{"formula": "ordered SrSe0.5S0.5", "sg": "P4/nmm, #129", "case": "neutral Sr monovacancy (VSr) (next to 1 S and 5 Se), relative to the pure elements, supercell of 32 atoms", "xc": "MACE-MPA-0 (machine-learned potential)", "formation enthalpy [eV]": 5.48}
{"formula": "Li2CuO2(010) surface", "sg": "Immm, #71", "case": "7.4 Å slab", "xc": "r²SCAN", "EA [eV]": 3.12}
{"formula": "Ba2AgSi3", "sg": "Fddd, #70", "case": "substitutional As impurity at the Si site (AsSi) (site 2 of 2), 1 out of 12", "xc": "PBE", "energy of substitution [eV]": -0.61}
{"formula": "HfTiSe2Te2", "sg": "P2/m, #10", "xc": "PBE+D3(BJ)", "cell volume per atom [Å³/atom]": 24.7}
{"formula": "LaAu", "sg": "Cmcm, #63", "case": "neutral H in an interstitial position (H_i), (001) biaxial strain ε = -0.5%, 24-atom cell, La-rich limit", "xc": "PBEsol", "formation enthalpy [eV]": -0.62}
{"formula": "Na4FeO4", "sg": "P-1, #2", "case": "substitutional Mg impurity at the Na site (MgNa) (site 3 of 4), with 12.5% magnesium", "xc": "r²SCAN", "length of lattice vector a [angstrom]": 5.759, "b [angstrom]": 5.554, "unit cell dimension c [angstrom]": 8.269, "mean dopant–neighbour distance over the 5 closest atoms [angstrom]": 2.082, "volume change per atom [%]": -2.017}
{"formula": "ordered Si0.5Sn0.5", "sg": "Cm, #8", "case": "neutral Sn monovacancy (VSn) (site 2 of 5), 30-atom simulation cell", "xc": "PBEsol", "average nearest-neighbor outward relaxation at the defect site [angstrom]": -0.797, "largest atomic shift in the host crystal [angstrom]": 2.505}
{"formula": "CdZnW2O8", "sg": "P2, #3", "case": "neutral O monovacancy (VO) (site 4 of 4), 24-atom simulation cell", "xc": "mBJ", "computed largest energy gap near the Fermi level [eV]": 2.091, "computed E_LUMO − E_HOMO [eV]": 2.091}
{"formula": "β-Li3VO4", "xc": "PET-OMat-S (machine-learned potential)", "cell volume per atom [Å³/atom]": 11.0, "experiment": "volume = 10.65 Å³/atom (diffraction)"}
{"formula": "ordered Sn0.25Ge0.75", "sg": "Cc, #9", "xc": "PET-OMAD-S (machine-learned potential)", "enthalpy of mixing ΔH_mix with respect to pure Ia-3 tin and Ia-3 germanium [meV atom⁻¹]": 19.65}
{"formula": "TiNbO4", "sg": "Cmmm", "case": "(010) surface, 13.6 Å film", "xc": "PBE", "N(E) within ~0.2 eV of E_F [states/eV per atom]": 0.590}
{"formula": "Ti3SnS8", "sg": "P-3m1, #164", "xc": "PBE+D3(BJ)", "N(E) within ~0.4 eV of E_F [states/eV per atom]": 0.194}
{"formula": "cubic Sc3In(111) surface", "case": "7.7 Å slab", "xc": "PET-MAD-S 1.6 (machine-learned potential)", "specific surface energy [J/m²]": 1.32}
{"formula": "Ga2PSb", "sg": "Pmn21", "case": "(100) surface, 4.1 Å film", "xc": "PBE", "valence band maximum below the vacuum level [eV]": 5.34}
{"formula": "ZrSn3Se8", "sg": "P-3m1, #164", "case": "nanosheet, layer count 2", "xc": "r²SCAN+D3(BJ)", "CBM effective mass [m₀]": 0.30}
{"formula": "PtCuSn2", "sg": "P-6m2, #187", "case": "neutral Cu monovacancy (VCu), relative to the pure elements, supercell of 32 atoms", "xc": "SevenNet-0 (machine-learned potential)", "formation enthalpy [eV]": 0.36}
{"formula": "Hf3S5Se", "sg": "R3", "case": "sheet, 2 layers", "xc": "r²SCAN+D3(BJ)", "computed minimum direct energy gap [eV]": 1.931, "experiment": "bulk Hf3S5Se (alloy, P-3m1): band gap = 1.73 eV (300 K, optical absorption edge)"}
{"formula": "cubic BiAlO3", "xc": "HSE06@PBE", "computed energy band gap [eV]": 3.02}
{"formula": "Si2GeP3", "case": "nanosheet", "xc": "revTPSS", "enthalpy of mixing from the two-dimensional end members GeP and SiP of the same structure type [meV atom⁻¹]": 4.680}
{"formula": "Au3Ag3Sn2", "sg": "P-6m2, #187", "case": "neutral Ag-on-Sn antisite defect (AgSn) (site 2 of 2), relative to the pure elements, supercell of 24 atoms", "xc": "PET-MAD-S 1.6 (machine-learned potential)", "formation enthalpy [eV]": -0.12}
{"formula": "Cd2SnO4", "sg": "Pbam", "case": "(010) surface, 5.1 Å film", "xc": "PBE", "valence band maximum below the vacuum level [eV]": 5.64}
{"formula": "SnGe7Si4", "sg": "Cm", "case": "P substituting for Si (site 4 of 4), 8.33% P", "xc": "PBE", "computed E_LUMO − E_HOMO [eV]": 0.000}
{"formula": "rock-salt TiN", "xc": "PW91", "remark": "doubtful: it includes the strain energy of another functional's geometry", "ΔE_f [eV per atom]": -1.78, "experiment": "formation enthalpy = -337.9 kJ/mol (fcc metal lattice, 298 K)"}
{"formula": "TaMoSe4", "sg": "P-6m2, #187", "case": "neutral Mo-on-Ta antisite defect (MoTa), (0001)-oriented, in-plane biaxial strain of -0.75%, supercell size 24 atoms", "xc": "optB88-vdW", "remark": "doubtful", "N(E) within ~0.4 eV of E_F [states/eV per atom]": 0.322}